DFT results

rSCAN predicts that rhombohedral germanium monoselenide has a calculated direct band gap of 0.517 eV. Measurements on GeSe (Pnma) find a smallest direct gap of 1.15 eV (single crystal, room-temperature absorption).
PET-MAD-S 1.6 (machine-learned potential) gives SnGe<sub>4</sub>C (space group P3m1, No. 156) an E<sub>f</sub> of 0.54 eV per atom.
DFT-LDA gives a tantalum substitutional on titanium (TaTi) in rutile titania (25% Ta doping, -1% biaxial strain in the (001) plane) (remark: doubtful) a total spin moment per cell of 0.274 Bohr magnetons and a maximum atom-resolved spin moment of 0.071 Bohr magnetons.
DFT (PBEsol) gives TiNbGe<sub>2</sub>Si<sub>2</sub> (space group C2, No. 5) a calculated VBM–CBM gap of 0.00 eV.
DFT (PBE) gives Si substituting for P in InPS4 (space group I-4) (1 in 8) a calculated width of the largest electronic gap close to E<sub>F</sub> of 2.215 eV and a calculated energy separation between the highest filled and lowest empty states of 0.000 eV. When undoped InPS4 (I-4) is measured, the band gap is 3.44 eV.
DFT (PBE) predicts that the bcc lithium metal (110) surface (7.3 Å thick film) has a calculated VBM–CBM gap of 0.00 eV. In the lab, bulk Li (bcc, Im-3m) shows a band gap of 0 eV (a metal, no gap).
DFT-LDA predicts that the NbIrSi (001) surface (space group Pnma, No. 62) (7.3 Å thick film) has a calculated VBM–CBM gap of 0.00 eV.
revPBE predicts that the (11-20) surface of ZnSnCTe (space group R3m) (3.8 Å film) has a conduction band minimum below the vacuum level of 3.57 eV.
SevenNet-l3i5 (machine-learned potential) gives the dicobalt boride (101) surface (space group I4/mcm, No. 140) (6.4 Å thick film) a surface energy σ of 2.59 J/m2.
PET-OMat-S (machine-learned potential) predicts that the CaF2-type nickel disilicide (110) surface (3.8 Å thick film) has a surface energy σ of 1.18 J/m2.
DFT (PBE) predicts that HfVO<sub>4</sub> (space group Cmmm, No. 65) has an a-axis lattice constant of 6.584 angstrom, a b-axis length of 6.665 angstrom and a lattice constant c of 3.119 angstrom.
DFT (PBE) gives the GeSiO<sub>4</sub> (010) surface (space group Cmmm, No. 65) (9.3 Å thick film) a conduction band minimum below the vacuum level of 5.57 eV.
SevenNet-0 (machine-learned potential) gives In5N2P2As (space group I-4m2) a V/N of 22.5 Å³/atom.
HSE06@PBE predicts that Cs4Sb3As3 (space group Cm) has a calculated VBM–CBM gap of 0.79 eV.
RPBE+D3 gives a mercury substitutional on indium (HgIn) (site 1 of 2) in In<sub>3</sub>Ga<sub>2</sub>AlP<sub>6</sub> (space group P1, No. 1) (site fraction 1/9) (remark: doubtful: it includes the strain energy of another functional's geometry) a substitution energy of 1.64 eV.
PBE+D3 gives the CsCl-type rubidium bromide (110) surface (space group Pm-3m, No. 221) (17.3 Å thick film) an ionization potential (IP) of 5.27 eV.
mBJ gives NbFeSb (space group F-43m) a calculated width of the largest electronic gap close to E<sub>F</sub> of 0.649 eV and a calculated energy separation between the highest filled and lowest empty states of 0.649 eV. Experimentally, it has a band gap of 0.51 eV (at an unstated temperature, from high-temperature transport measurements).
DFT-LDA gives a neutral missing lead atom (VPb) in PbSnSe<sub>2</sub>Te (space group R3m, No. 160) (35-site supercell) an average DOS within approximately ±0.4 eV of the Fermi level of 0.501 states/eV per atom.
DFT (PBE) gives the (110) surface of B2 CoTi (space group Pm-3m) (8.4 Å film) an electron work function of 4.08 eV.
r2SCAN meta-GGA gives a neutral missing oxygen atom (VO) (next to 3 Mg and 1 Zn) in MgZnO<sub>2</sub> (space group R3m, No. 160) (relative to the pure elements, supercell of 28 atoms) (remark: doubtful: it includes the strain energy of another functional's geometry) a formation enthalpy of 5.93 eV.
DFT (PBEsol) predicts that CoNiGeSi (space group P2<sub>1</sub>, No. 4) has a smallest interatomic separation of 2.300 angstrom.
DFT (PBE) gives a (111) film of Fe3Pt (about 11 Å thick) an average DOS within approximately ±0.2 eV of the Fermi level of 1.227 states/eV per atom, a degree of spin polarisation around E<sub>F</sub> of -52.75 % and a maximum atom-resolved spin moment of 2.778 Bohr magnetons.
DFT-LDA predicts that TiNbSi<sub>4</sub> (space group P2<sub>1</sub>/m, No. 11) has an average DOS within approximately ±0.4 eV of the Fermi level of 0.414 states/eV per atom.
PET-OMAD-S (machine-learned potential) gives the wurtzite zinc(II) selenide (10-10) surface (space group P6<sub>3</sub>mc, No. 186) (3.5 Å thick film) a surface energy σ of 0.30 J/m2. When ZnSe (F-43m) is measured, the surface energy is 0.6 J/m² ((110) face, fracture energy, fracture experiments).